Calculated properties

Task: estimate the GGA-PBEsol result for LiCd2AlO4 (lithium cadmium aluminum oxide) (space group I-42m).
Answer: volume 13.0 Å³/atom

Task: estimate the PET-OMAD-S (machine-learned potential) result for Li3BrICl (space group Cc) ((100) biaxial strain, ε∥ = +1.5%, ε⊥ = 0).
Answer: energy relative to the unstrained cell 1.588 meV/atom and mean in-plane stress, positive in tension 0.652 GPa

When Ba0.25Sr0.75TiO3 (alloy, Pm-3m) is measured, the band gap is 3.4 eV (film, UV-vis spectrophotometry).
Task: estimate the GW (G0W0 from r2SCAN) result for ordered Ba0.25Sr0.75TiO3 (space group P4/mmm).
Answer: computed smallest direct gap 3.618 eV

Task: estimate the LDA result for TiAs2O6ClF (space group P3) (remark: doubtful: it relaxed to a cell whose proportions differ from the given one's by over 8%).
Answer: computed band gap 3.09 eV

Task: estimate the GGA-PBEsol result for intermetallic MgLaNi4 (space group F-43m).
Answer: electron-phonon coupling constant λ 0.245 and electrons' mean free path at 300 K 5.330 nm

Q: What does PBEsol on HSE06 bands + spin-orbit coupling give for InGaS2 (space group R3m)?
A: The hole mobility at 300 K (in the basal plane) is 19.25 cm²/(V s), the hole mobility at 300 K (along c) is 156.9 cm²/(V s), the hole mobility at 300 K (in the strained plane, on average) is 19.25 cm²/(V s) and the hole mobility at 300 K (normal to the strained plane) is 156.9 cm²/(V s).

Q: What does MACE-MPA-0 (machine-learned potential) give for Sn2CdBeSb2As2 (space group Fmm2)?
A: The formation energy is -0.06 eV/atom.

Q: What does r²SCAN give for VWAuPt (space group Pmmm) (on the lattice of VWRhPt)?
A: The mean distance to the nearest neighbour is 2.702 Å and the mean distance from the Au site to its 12 nearest neighbours is 2.724 Å.

Q: What does HSE give for intermetallic Ta3Al5 (space group Cmmm) (remark: doubtful: it includes the strain energy of another functional's geometry)?
A: The formation energy is -0.28 eV/atom.

Task: estimate the r2SCAN+D3(BJ) result for 1T-HfS2 (space group P-3m1) (+1.5% biaxial strain in the (0001) plane).
Answer: volume 22.7 Å³/atom

Task: estimate the GGA-PBEsol result for ZnZr2N (zinc zirconium nitride) (space group R3m).
Answer: volume 15.9 Å³/atom

Task: estimate the r²SCAN result for HgCu2SiSTe3 (space group Cm).
Answer: volume 25.7 Å³/atom

Q: What does r2SCAN+SOC give for PbZn3STe3 (space group R3m) (on the lattice of HgZn3STe3)?
A: The computed band gap is 0.69 eV.

Q: What does r²SCAN give for intermetallic Y2AuZn (space group P4/mmm)?
A: The lattice constant a is 3.595 Å, the lattice constant c is 7.042 Å, the density is 8.030 g/cm³ and the mean distance to the nearest neighbour is 3.090 Å.

Q: What does GGA-PBEsol give for NaBiF6 (space group R-3)?
A: The lowest optical phonon at the zone centre (negative if imaginary) is 72.31 cm⁻¹.

Task: estimate the r²SCAN result for AlInBAs3 (space group Cm).
Answer: formation energy -0.21 eV/atom

Task: estimate the AM05 result for orthorhombic NiGe (+1.6% equibiaxial strain in (010)).
Answer: density of states within about 0.2 eV of the Fermi level 0.312 states/eV per atom, energy relative to the unstrained cell 1.922 meV/atom and mean in-plane stress, positive in tension 1.620 GPa

Q: What does r2SCAN+D3(BJ)-ATM give for N2S3O2 (space group C2/c) (at 4 GPa)?
A: The volume is 14.2 Å³/atom.

Q: What does GGA-PBEsol give for CsRhS2 (space group Immm)?
A: The volume is 27.6 Å³/atom.

Q: What does r²SCAN give for KInMo2O8 (potassium indium molybdenum oxide) (space group P-3m1)?
A: The electron effective mass is 2.76 m_e.

Task: estimate the HSE result for intermetallic TiOs2Sn (space group Fm-3m).
Answer: computed band gap 0.68 eV

Task: estimate the PET-OMAD-S (machine-learned potential) result for intermetallic BaCaPdGa (space group R3m).
Answer: volume 32.0 Å³/atom

Task: estimate the MACE-MPA-0 (machine-learned potential) result for intermetallic TiRhCu (space group C2/c) ((010) biaxial strain, ε∥ = +4.5%, ε⊥ = 0) (remark: without LO-TO splitting).
Answer: highest zone-center phonon 214 cm-1

Task: estimate the GGA-PBEsol result for HfAsP (space group P4/nmm).
Answer: bulk modulus 132 GPa

Task: estimate the r²SCAN result for HgAgLiSiSe3Te (space group P1).
Answer: volume 26.3 Å³/atom

Q: What does HSE give for Be4Se3O (space group P-43m)?
A: The computed band gap is 2.52 eV.

Task: estimate the r²SCAN result for LaPtP (lanthanum platinum phosphide) (space group P-6m2).
Answer: lowest optical phonon at the zone centre (negative if imaginary) 51.78 cm⁻¹

Q: What does GGA-PBEsol give for intermetallic AgZn2Ga (space group R3m) (+1.12% [1-100]/[11-20] shear strain)?
A: The lowest optical phonon at the zone centre (negative if imaginary) is 55.42 cm⁻¹.

Task: estimate the r²SCAN result for VInO3 (vanadium indium oxide) (space group R-3).
Answer: electron effective mass 0.76 m_e

Q: What does LDA give for ordered Sr0.5Ca0.5 (space group R-3m)?
A: The volume is 42.9 Å³/atom.

Task: estimate the HSE06+D3 result for Li2HfCl6 (space group R-3) (-3% uniaxial strain along [11-20], other dimensions held).
Answer: lowest optical phonon at the zone centre (negative if imaginary) 88.47 cm⁻¹

Q: What does TM give for CsI2Cl (space group R-3m)?
A: The volume is 41.6 Å³/atom.